Simulation summary

[PBEsol] orthorhombic Ru₃Co in Pmm2: volume = 12.6 A^3/atom
[PBE] CdSc2Te4 in I-4, -4.5% uniaxial strain along [001]: volume = 37.6 A^3/atom
[MACE-MPA-0 (machine-learned potential)] orthorhombic GeSiO₄ in Cmmm: volume = 8.9 A^3/atom
[MACE-MPA-0+D3(BJ) (machine-learned potential)] Ga3AsSb2 in I-4m2, +2.4% uniaxial strain along [001]: volume = 26.8 A^3/atom
[MACE-MPA-0 (machine-learned potential)] monoclinic RuCo₃Ge₂Si₂ in Cm, -2% biaxial strain in the (001) plane: volume = 13.0 A^3/atom
[PBEsol] CaNa2ZrS4 in Pc: volume = 20.9 A^3/atom
[PET-OMat-S (machine-learned potential)] rhombohedral GaAl₃Sb₄ in R3m: volume = 30.2 A^3/atom
[PBE] orthorhombic Er₁₂Mn₅Pb in Immm: volume = 24.5 A^3/atom
[PET-MAD-S 1.6 (machine-learned potential)] HfZrSi2O8 in I-4: volume = 9.8 A^3/atom
[SevenNet-l3i5 (machine-learned potential)] tetragonal HfZrGe₂O₈ in I4̄m2, -1.5% biaxial strain in the (001) plane: volume = 11.8 A^3/atom
[MEAM (force field)] orthorhombic MnFeCoNi in Pmm2, -0.8% biaxial strain in the (001) plane: volume = 11.4 A^3/atom
[PBE] Hf2ZrSiO8 in Amm2: volume = 11.3 A^3/atom
[r2SCAN] MgTe in F-43m: volume = 33.8 A^3/atom [measured: MgTe (P63mc): volume = 33.00 Å³/atom (diffraction)]
[PBEsol] rhombohedral Cr₂VWMn₄ in R3̄m, +0.75% biaxial strain in the (0001) plane: volume = 11.6 A^3/atom
[AM05] rock-salt yttrium arsenide: volume = 23.8 A^3/atom [measured: volume = 24.21 Å³/atom (diffraction)]
[PET-MAD-S 1.6 (machine-learned potential)] monoclinic In₅GaAs₆ in Cm: volume = 27.4 A^3/atom
[PBE+U] hexagonal Zn₂InFeO₅ in P6₃/mmc: volume = 12.4 A^3/atom
[PBEsol] monoclinic AuCr₂GaO₄ in C2/m (remark: not the ground state): volume = 11.5 A^3/atom
[PBE] Pb3SnTe4 in P4/mmm: volume = 34.8 A^3/atom
[PET-MAD-S 1.6 (machine-learned potential)] monoclinic GeSi₂O₆ in C2: volume = 13.0 A^3/atom
[PBEsol] orthorhombic TiNb₂TaSi₄ in Pmm2, +1% uniaxial strain along [100]: volume = 15.3 A^3/atom
[SevenNet-0 (machine-learned potential)] orthorhombic MgZn₂O₃ in Imm2, +2.4% uniaxial strain along [001]: volume = 12.4 A^3/atom
[PBE+D3(BJ)] Li2P3 in C2/m, at 6 GPa: volume = 16.0 A^3/atom
[MACE-MPA-0 (machine-learned potential)] orthorhombic GaAlNP in Pmm2, -0.5% biaxial strain in the (010) plane: volume = 15.3 A^3/atom